Formula, Symmetry, Case, Theory, Remark, ΔHf [eV/atom], observed
Hf3CN, R-3, -, DFT-PBE, -, -1.14, -
TiWCo4, F-43m, -, DFT-PBE, -, -0.11, -
TiCo2Al, P4/mmm, -, PET-OMat-S (machine-learned potential), -, -0.55, "TiCo2Al (Fm-3m): formation enthalpy -220 kJ/mol (powder, 298 K, high-temperature direct synthesis calorimetry)"
Sc2TaVAl2As2, Pm, periodic 1/1 multilayer, DFT-PBEsol, -, -0.45, -
ordered CoGe0.5Si0.5, P2_1/m, -, SCAN, doubtful: it includes the strain energy of another functional's geometry, -0.32, -
MgCdHg2Te4, Pc, periodic 2/2 multilayer, DFT (r2SCAN), doubtful: it includes the strain energy of another functional's geometry, -0.49, -
ZrVSiGe, Pmm2, -, rVV10, doubtful: it includes the strain energy of another functional's geometry, -0.21, -
WS2, -, sheet, PET-MAD-S 1.6+D3(BJ) (machine-learned potential), -, -0.92, -